Calculated properties

Q: What does optB86b-vdW give for O9SnSr3Ti2 (No. 164)?
A: The calculated electronic band gap is 2.7 eV.

Q: What does DFT (PBEsol) give for GeHf (No. 225)?
A: The cell volume per atom is 19 Å3/atom.

Q: What does DFT (PBE) give for ordered RbCl0.8I0.2 (No. 123) (remark: doubtful)?
A: The directionally averaged hole effective mass (harmonic mean) is 1.018 m₀.

Q: What does DFT (LDA) give for ordered TaS1.5Se0.5 (No. 156)?
A: The density of states at the Fermi level is 0.790 states/eV per atom.

Q: What does DFT (LDA) give for BaCaNb2O6 (No. 123) (remark: doubtful: it includes the strain energy of another functional's geometry)?
A: The heat of formation is -3.2 eV per atom.

Q: What does rSCAN give for V3Si (P63/mmc)?
A: The calculated electronic band gap is 0.0 eV.
In the lab, V3Si (Pm-3n) shows a band gap of 0 eV (a metal, no gap).

Q: What does DFT (PBE) give for bütschliite C2CaK2O6?
A: The total (electronic + ionic) dielectric constant is 8.

Task: estimate the DFT (PBEsol) result for SrZn2P2 (P-3m1) (+3% shear strain between [11-20] and [0001]) (remark: without LO-TO splitting).
Answer: highest optical phonon frequency at Γ 298 cm^-1
In the lab, SrZn2P2 (P-3m1) shows a highest zone-centre phonon of 313 cm⁻¹ (film, Raman).

Q: What does AM05 give for Ag3Ni3Sn2 (No. 38)?
A: The near-Fermi-level density of states (DOS, window half-width ≈ 0.2 eV) is 0.575 states/eV per atom.

Task: estimate the DFT (PBEsol) result for bismuth scandate (No. 161) (-1% biaxial strain in the (0001) plane) (remark: doubtful).
Answer: directionally averaged hole effective mass (harmonic mean) 1.804 m₀

Q: What does MACE-MPA-0 (machine-learned potential) give for MgPbSe2 (No. 166)?
A: The heat of formation is -0.9 eV per atom.

Task: estimate the DFT (PBE) result for Ga4B3P7 (Cm) (+3% uniaxial strain along [001]).
Answer: longest center-to-vertex distance in the Ga coordination polyhedron 2.462 angstrom and average Poisson strain -0.427 %

Q: What does rev-vdW-DF2 give for Mo3S4Te4W (No. 6) (-1.5% biaxial strain in the (001) plane)?
A: The longest center-to-vertex distance in the Mo coordination polyhedron is 2.730 angstrom and the ε_zz (z normal to the (001) plane) is 0.724 %.

Q: What does MS2 give for InSi (No. 119)?
A: The near-Fermi-level density of states (DOS, window half-width ≈ 0.2 eV) is 0.438 states/eV per atom and the ⟨v_F⟩ is 10.57 10⁵ m/s.

Q: What does DFT (PBE) give for Ta5NbN6 (Cm) (at 20 GPa)?
A: The near-Fermi-level density of states (DOS, window half-width ≈ 0.4 eV) is 0.105 states/eV per atom.

Q: What does MS2 give for InAg3O2 (Cmce)?
A: The near-Fermi-level density of states (DOS, window half-width ≈ 0.4 eV) is 0.120 states/eV per atom.